Computed values

Crystal, Space group, Case, observed, Method, V/N [Å³ per atom]
TiO2, "P3221, #154", biaxially strained by -0.8% in the (0001) plane, unstrained TiO2 (P42/mnm): volume 10.39 Å³/atom (diffraction), Buckingham (force field), 21.3
TaNbN, "Cm, #8", uniaxial strain ε = -0.8% along [100], -, MACE-MPA-0 (machine-learned potential), 13.7